With DFT-PBEsol, we obtain for a film, in (001) orientation, of Pt₂Fe₂V (t_film ≈ 8 Å, surface ∥ parent {110}_tet, Ir replacing the outermost Pt) (remark: doubtful) a magnetic moment of 0.94 Bohr magnetons per atom. Calculations on a film, in (100) orientation, of Ru₂ZrSi₂ (~8 Å thick, indexed on the ordered crystal's axes, outermost Ru replaced by Pd) with DFT-PBEsol yield a magnetic moment of 0.05 Bohr magnetons per atom. Calculations on inverse Heusler CoMn₂Ge (F4̄3m) with LDA (VWN) yield a magnetic moment of 0.75 Bohr magnetons per atom. In experiments on it, the saturation moment per atom is 0.7475 μB (polycrystal, 5 K, SQUID). With DFT-PBEsol, we obtain for cubic CoUBa₂O₆ (Fm3̄m) a magnetic moment of 0.30 Bohr magnetons per atom. With DFT-PBEsol, we obtain for the (10-10) surface of Mn2Fe3Al4 (P-3m1) (7.1 Å film) a magnetic moment of 1.09 Bohr magnetons per atom. With HISS, we obtain for the (101) surface of Cu2CoBr4 (I-42m) (4.9 Å film) a magnetic moment of 0.43 Bohr magnetons per atom. Calculations on tetragonal Pt₂GdSi₂ (P4/nmm) with DFT-HSE06 yield a magnetic moment of 1.44 Bohr magnetons per atom. With WC, we obtain for a film, in (101) orientation, of Zn₂RuTi₃ (approx. thickness: 9 Å, orientation: {310} (parent cubic basis), substitution: Zr for outermost Ti) a magnetic moment of 0.08 Bohr magnetons per atom. Calculations on monoclinic Fe₂CoSe₄(010) surface (C2/m) (3.5 Å thick) with DFT-PBEsol (remark: doubtful) yield a magnetic moment of 0.35 Bohr magnetons per atom. With HSEsol, we obtain for rhombohedral CoFeMn₂(112̄0) surface (R3m) (4.9 Å thick) a magnetic moment of 3.15 Bohr magnetons per atom. Calculations on rhombohedral CuCo₃ (R3̄m) with DFT-r2SCAN yield a magnetic moment of 1.36 Bohr magnetons per atom. With BEEF-vdW, we obtain for orthorhombic ordered Hf₀.₅Ti₀.₅VO₄(100) surface (Cmmm) (9.7 Å thick) a magnetic moment of 0.17 Bohr magnetons per atom.